DFT results

CrNi<sub>4</sub> (space group I4/m) by MACE-MPA-0 (machine-learned potential) => cell volume per atom 11 Å^3/atom
Ba<sub>2</sub>CaZn<sub>3</sub>O<sub>3</sub>S<sub>3</sub> (space group R3), -1.5% equibiaxial strain in (0001) by optB88-vdW => calculated minimum direct energy gap 2.536 eV
MgCu<sub>2</sub>Al<sub>3</sub> (space group P4/mmm) by MACE-MPA-0 (machine-learned potential) (remark: doubtful: it relaxed to a cell whose proportions differ from the given one's by over 8%) => stiffness matrix element C44 23.75 GPa, ν<sub>H</sub> 0.378, longitudinal sound velocity v<sub>l</sub> (polycrystalline) 5.120 km s⁻¹, transverse wave speed c<sub>T</sub> in a polycrystalline solid 2.267 km s⁻¹, Debye temperature from elastic constants 307.0 K
AlB2N3 (space group I-4m2) by PBEsol => calculated bandgap 3.0 eV
SrCaAuP (space group F-43m) by HSE06 => CBM effective mass 0.16 m_e
TaNb<sub>2</sub>TiC<sub>4</sub> (space group P3m1) by BEEF-vdW => cell volume per atom 13 Å^3/atom
In<sub>2</sub>GaP<sub>3</sub> (space group I-4m2), pressurized to 4 GPa by GW (G0W0 from r2SCAN) => calculated minimum direct energy gap 1.964 eV
MgCdCu (space group P4/nmm) by PET-MAD-S 1.6 (machine-learned potential) => stiffness matrix element C44 33.53 GPa, ν<sub>H</sub> 0.334, longitudinal sound velocity v<sub>l</sub> (polycrystalline) 3.823 km s⁻¹, transverse wave speed c<sub>T</sub> in a polycrystalline solid 1.908 km s⁻¹, Debye temperature from elastic constants 246.5 K
Hf<sub>3</sub>Ru<sub>2</sub>Ni (space group P4/mmm) by PBEsol+DMFT => largest persistent d-electron local moment in the paramagnet 0.172 μ_B, largest instantaneous d-shell moment m<sub>inst</sub> 1.458 μ_B, ratio of the quasiparticle effective mass to the band mass 1.186
Fr<sub>2</sub>MnI<sub>2</sub>Cl<sub>4</sub> (space group I4/mmm), +1% equibiaxial strain in (001) by PBEsol+SOC => total magnetic moment per atom 0.3 μB/atom
NaInS2 (space group I-42d) by r2SCAN => ΔE<sub>f</sub> -1.1 eV/atom
Y<sub>2</sub>PtP (space group Amm2), lattice parameters set to Ca<sub>2</sub>PtP values by LDA (VWN) => near-Fermi-level density of states (DOS, window half-width ≈ 0.2 eV) 0.527 states/eV per atom, mean magnitude of the group velocity on the Fermi surface 3.399 10⁵ m/s
Ti<sub>6</sub>TaSiC<sub>4</sub> (space group P-6m2) by PET-MAD-S 1.6 (machine-learned potential) (remark: without LO-TO splitting) => top zone-centre optical mode 638 cm-1
rutile-type silica by r2SCAN (remark: without LO-TO splitting) => top zone-centre optical mode 958 cm-1; vs expt.: highest zone-centre phonon = 967 cm⁻¹ (rutile (stishovite), Raman scattering)
L12 titanium trialuminide by HSE03 (remark: without LO-TO splitting) => top zone-centre optical mode 353 cm-1
V2Al (space group Cmcm), at 9 GPa by PBEsol => lowest ω<sub>opt</sub>(Γ) (< 0 if imaginary) 168.0 cm-1
Ca<sub>2</sub>Zn<sub>3</sub>Si (space group R-3m) by r2SCAN => calculated density 4.427 g/cm^3, mean distance to the closest neighbouring atom 2.855 Å, lattice constant a 5.378 Å, c-axis lattice parameter 13.68 Å, Zn-site bond length averaged over the 12 nearest neighbours 2.960 Å
In3SeS (space group P2/m) by SevenNet-0 (machine-learned potential) => ΔE<sub>f</sub> -0.4 eV/atom
Cd<sub>4</sub>PbS<sub>4</sub>Se (space group R3m) by r2SCAN => cell volume per atom 28 Å^3/atom
PbAlBHfSe<sub>6</sub> (space group R3) by r2SCAN => static dielectric constant ε<sub>0</sub> 20
InGaAlBN<sub>4</sub> (space group I-4) by rev-vdW-DF2 => cell volume per atom 11 Å^3/atom
BaVNiP2 (space group I-4m2), +1.6% biaxial strain in the (110) plane by PBEsol => strain perpendicular to the (110) plane -0.873 %
In<sub>4</sub>SiGeS<sub>2</sub>Te<sub>4</sub> (space group Amm2) by r2SCAN-L (remark: doubtful: it includes the strain energy of another functional's geometry) => mixing enthalpy with respect to I4mm In<sub>2</sub>GeSTe<sub>2</sub> and I4mm In<sub>2</sub>SiSTe<sub>2</sub> 15.61 meV/atom
potassium hydrosulfide (KHS) (space group P2<sub>1</sub>/m), +2.4% equibiaxial strain in (001) by r2SCAN => energy difference ΔE with respect to the unstrained lattice 3.089 meV/atom, average in-plane stress (tensile positive) 0.835 GPa
La<sub>2</sub>YTi (space group Pmmm), lattice parameters set to La<sub>2</sub>YSc values by r2SCAN => near-Fermi-level density of states (DOS, window half-width ≈ 0.2 eV) 1.375 states/eV per atom, direction-averaged Drude plasma frequency 3.063 eV, (ρλ)_avg over directions 18.11 10⁻¹⁶ Ω m²
LuO<sub>3</sub> (space group Cmcm), -2% equibiaxial strain in (001) by PBEsol => lowest ω<sub>opt</sub>(Γ) (< 0 if imaginary) -248.3 cm-1
Na<sub>2</sub>Li<sub>2</sub>TiO<sub>4</sub> (space group C2/m), lattice parameters set to Na<sub>2</sub>Li<sub>2</sub>HfO<sub>4</sub> values by HSE06 => calculated bandgap 4.2 eV
CAS2 (CaAl<sub>2</sub>Si<sub>2</sub>O<sub>8</sub>) (space group P-3) by PBEsol => modulus of rigidity (Hill average) 45.95 GPa, modulus of elasticity (Hill average) 119.8 GPa, stiffness matrix element C11 187.0 GPa, stiffness matrix element C12 81.58 GPa, stiffness matrix element C13 56.34 GPa; vs expt.: CaAl2Si2O8 (Ca-feldspar, P-1): Young's modulus = 99 GPa; CaAl2Si2O8 (anorthite, P-1): shear modulus = 39.9 GPa (298 K, isotropic aggregate)
MgMnC<sub>2</sub>O<sub>6</sub> (space group R-3), (10-10) biaxial strain, ε<sub>∥</sub> = -1.5%, ε<sub>⊥</sub> = 0 by M08-SO => total magnetic moment per atom 0.5 μB/atom
Pd<sub>4</sub>SnBi (space group F-43m) by WC => lowest ω<sub>opt</sub>(Γ) (< 0 if imaginary) -91.77 cm-1
MgSc<sub>2</sub>Au (space group P4/mmm) by PBEsol (remark: without LO-TO splitting) => top zone-centre optical mode 260 cm-1
Cd2SiS4 (space group I-42m), +1% uniaxial strain along [100] by r2SCANh => calculated minimum direct energy gap 3.671 eV